DFT results

Calculations on CrPd$_4$ (110) (space group I4/m) (slab thickness = 4.3 Å) with r2SCAN+SOC (remark: not the ground state) yield a computed bandgap of 0.00 eV. With PBEsol, we obtain for GaScY (100) (space group Pnma) (slab thickness = 7.6 Å) a computed bandgap of 0.00 eV. With OFR2, we obtain for Rh$_2$Y$_2$Zn (010) (space group Immm) (slab thickness = 11.6 Å) a computed bandgap of 0.00 eV. With GW (G0W0 from r2SCAN), we obtain for AlGa$_3$SSe$_4$Te (space group Pm) a computed bandgap of 3.16 eV. With RS-DDH, we obtain for ScGa3Al2N6 (space group P2) a computed bandgap of 4.34 eV. With HSE06, we obtain for the (001) surface of ZrTiN (space group C2/m) (9.9 Å film) a computed bandgap of 0.00 eV. With vdW-DF3-opt2, we obtain for K3Ag3SbAs (space group R3m) a computed bandgap of 1.11 eV. Calculations on I$_5$La$_2$ (010) (space group P2$_1$/m) (slab thickness = 8.6 Å) with r²SCAN yield a computed bandgap of 0.34 eV. Calculations on Pt$_2$S$_3$Se (space group P2$_1$/m) with LDA yield a computed bandgap of 0.39 eV. With rMS-RPBEl, we obtain for a (100) film of Y3Sc7 (about 8 Å thick ({110} on the underlying cubic axes), with Hf for the outermost Sc) a computed bandgap of 0.00 eV. Calculations on Cd$_4$MgO$_5$ (space group I4/mmm) with HSE03 yield a computed bandgap of 0.99 eV. With optB86b-vdW, we obtain for Au2Ag3Zn6 (space group C2/m) a computed bandgap of 0.00 eV. As measured, Sc2S3 (Fddd) has a band gap of 2.53 eV (powder, diffuse reflection spectroscopy). With HSEsol, we obtain for scandium(III) sulfide (Sc$_2$S$_3$) (space group Fddd) a computed bandgap of 1.92 eV. With TASK, we obtain for AsKLi$_2$ (100) (space group Pmmn) (slab thickness = 8.9 Å) a computed bandgap of 2.66 eV. With PBEsol, we obtain for a thin (001)-oriented layer of InPd (thickness ~10 Å, Cd replacing the outermost In atoms) a computed bandgap of 0.00 eV. Calculations on Al$_4$C$_6$HfZr$_2$ (0001) (space group R$\bar{3}$m) (slab thickness = 16.3 Å) with HSEsol yield a computed bandgap of 0.00 eV. With GW (G0W0 from PBEsol), we obtain for Mg$_4$S$_4$TeZn (space group Cm) a computed bandgap of 2.35 eV. Calculations on IrZn$_8$ (100) (space group I4/mmm) (slab thickness = 16.3 Å) with r²SCAN yield a computed bandgap of 0.00 eV. Calculations on the (11-20) surface of CdZn3Se3Te (space group P3m1) (10.3 Å film) with LDA yield a computed bandgap of 1.23 eV. Calculations on Bi3SbV4O16 (space group P2) with HSE06 yield a computed bandgap of 3.24 eV. With HSE03+SOC, we obtain for the (010) surface of Cd4ZnS4Se (space group Imm2) (6.1 Å film) a computed bandgap of 2.24 eV. Calculations on CrNi$_5$ (110) (space group P4/mmm) (slab thickness = 8.6 Å) with r²SCAN yield a computed bandgap of 0.00 eV. With HSE06, we obtain for Sn$_7$Y$_3$ (space group Cmmm) a computed bandgap of 0.00 eV. Calculations on Ag$_9$Cu (110) (space group Pmmm) (slab thickness = 4.6 Å) with LDA yield a computed bandgap of 0.00 eV. With HISS+SOC, we obtain for Pt$_3$Rb$_2$S$_4$ (space group Fmmm) a computed bandgap of 2.94 eV. With GLLB-SC, we obtain for Cd$_3$S$_5$Zn$_2$ (space group Cm) a computed bandgap of 2.59 eV. Calculations on PbSnTe$_2$ (11$\bar{2}$0) (space group R$\bar{3}$m) (slab thickness = 6.7 Å) with HSE06 yield a computed bandgap of 0.00 eV. With HSE06, we obtain for AgAl$_2$Ni (space group P4/mmm) a computed bandgap of 0.00 eV. Calculations on Al$_4$Co$_2$CuRu (100) (space group I4/mmm) (slab thickness = 9.8 Å) with r²SCAN yield a computed bandgap of 0.00 eV. Calculations on a two-dimensional crystal of Bi$_2$SSe$_2$ (space group R3m) (3-layer stack) with HSE06+D3 yield a computed bandgap of 0.85 eV. Calculations on the (100) surface of BeZn3Se4 (space group I-42m) (11.0 Å film) with HSE06 yield a computed bandgap of 1.93 eV. With PBEsol+D3(BJ), we obtain for a thin (010)-oriented layer of Ga$_2$PSb (approximately 7 Å in thickness, {11-20}-oriented in the parent hexagonal frame, indium in place of the outermost gallium) a computed bandgap of 0.00 eV.